cubic Hf-Cr-Mn compound Hf₂CrMn (space group #225), -1% uniaxial strain parallel to [111]; r2SCAN meta-GGA; volume 16.6 Å³ per atom
tetragonal tantalum platinum antimonide TaPt₆Sb (space group #123); HSE06 hybrid DFT; volume 16.1 Å³ per atom
K2NiF4-type Ca2GeO4 (space group I4/mmm), +0.75% biaxial strain in the (001) plane; DFT (PBEsol); volume 11.7 Å³ per atom [measured: unstrained Ca2GeO4 (Pnma): volume 14.46 Å³/atom (295 K, diffraction)]
tetragonal Ti-Pt-Al compound TiPt₂Al (space group #123), fixed TiCu₂Al cell; v2-sregTM; density of states within about 0.2 eV of the Fermi level 0.759 states/eV per atom; mean Fermi velocity 3.812 10⁵ m/s
InAl3P4 (space group Amm2), -2% biaxial strain in the (100) plane; DFT (PBEsol); energy relative to the unstrained cell 8.742 meV/atom; mean in-plane stress, positive in tension -3.241 GPa
tetragonal Ag-Ni-Bi compound Ag₄Ni₄Bi (space group #139); HSE06 hybrid DFT; density of states within about 0.2 eV of the Fermi level 0.262 states/eV per atom; spin polarisation near the Fermi level -13.19 %; largest spin moment on one atom 1.036 μB
monoclinic palladium silver bromide PdAgBr₆ (space group #12), +0.5% (001) biaxial strain; PBEsol+DMFT; largest lasting moment of a d shell in the paramagnet 0.017 μB; largest instantaneous moment of a d shell 0.990 μB; mass enhancement of the quasiparticles 1.003
NaLiNb2Te4 (space group P-3m1); PET-OMat-S (machine-learned potential); lowest optical phonon at the zone centre (negative if imaginary) 28.85 cm⁻¹
tetragonal lanthanum bismuth sulfide LaBiS (space group #129); mBEEF; energy of formation -1.65 eV per atom
rhombohedral ordered PbS₀.₂₅Te₀.₇₅ (space group #166), biaxially strained by +3% in the (0001) plane, cell otherwise fixed; PET-MAD-S 1.6 (machine-learned potential); energy relative to the unstrained cell 16.34 meV/atom; mean in-plane stress, positive in tension 2.493 GPa
tetragonal tantalum germanide TaGe₂ (space group #129); r2SCAN meta-GGA; bulk modulus 157 GPa
rhombohedral CdCr₂GeO₆ (space group #146), fixed CdCr₂SnO₆ cell; WC; net moment 0.60 μB per atom
Ti2Pd2GaSb (space group Ama2), at 2.5 GPa; r2SCAN meta-GGA; volume 18.2 Å³ per atom
orthorhombic Ni-Cu compound Ni₃Cu (space group #25); DFT-LDA; orbital moment of the most magnetic element 0.039 μB
Zr3Ti3GaBi2 (space group P-62m), +2.4% biaxial strain in the (0001) plane; r2SCAN meta-GGA; strain normal to the (0001) plane -1.910 %
hexagonal Ag-Sn compound AgSn (space group #191); SCAN+rVV10 (remark: doubtful: it includes the strain energy of another functional's geometry); energy of formation 0.16 eV per atom
R-Nb₂O₅; r2SCAN meta-GGA; volume 14.0 Å³ per atom [measured: volume 14.64 Å³/atom (diffraction)]
rhombohedral Zr-Rh-Ga compound ZrRh₄Ga₃ (space group #166); SCAN; density of states within about 0.2 eV of the Fermi level 0.536 states/eV per atom
orthorhombic NdGaO₃, +2% (001) biaxial strain; LAK; net moment 0.60 μB per atom
RbKNaBi (space group P63mc); DFT (PBEsol); lowest optical phonon at the zone centre (negative if imaginary) 29.64 cm⁻¹; reflectance at 589 nm 36.86 %; refractive index at 589 nm 2.387; extinction coefficient at 589 nm 1.911; refractive index at 193 nm 0.865; extinction coefficient at 193 nm 0.850
cubic ordered Ta₀.₇₅Nb₀.₂₅Al₃ (space group #229); WC; density of states within about 0.4 eV of the Fermi level 0.552 states/eV per atom
tetragonal Cs₂TaOCl₅ (space group #107); DD-RSH-CAM; calculated smallest direct gap 6.208 eV
hexagonal magnesium niobium sulfide Mg₄Nb₂S₉ (space group #176); r2SCAN meta-GGA; volume 20.6 Å³ per atom
orthorhombic Nb-W-Ru-Ni compound NbWRu₂Ni₂ (space group #44); DFT (PBEsol); energy of formation 0.00 eV per atom
monoclinic Sr₂YBiO₂Te₃ (space group #8), -2.4% (001) biaxial strain; HSE06 hybrid DFT; volume 27.0 Å³ per atom
RhFeBi2O8 (space group Cmmm); PBEsol+DMFT; largest lasting moment of a d shell in the paramagnet 4.613 μB; largest instantaneous moment of a d shell 4.657 μB
triclinic C₂H₆N₁₀O₂ (space group #2), at a pressure of 1.5 GPa; HLE16; calculated band gap 3.48 eV
C2H6Cd (space group P21/c); sX-LDA; calculated band gap 4.04 eV
cubic perovskite BaVO₃, -3% uniaxial strain parallel to [111]; DFT-LDA (remark: doubtful); net moment 0.00 μB per atom
orthorhombic Li₂AgTaSe₂S₂ (space group #42); r2SCAN meta-GGA; hole mass (harmonic mean over directions) 1.139 m_e
wolframite InNbO₄, -1.6% uniaxial strain parallel to [100]; HSE06 hybrid DFT; calculated band gap 4.85 eV
fcc Ir (space group Fm-3m), +4.5% shear strain between [110] and [001]; PBEsol+SOC; calculated band gap 0.00 eV [measured: unstrained Ir (Fm-3m): band gap 0 eV (a metal, no gap)]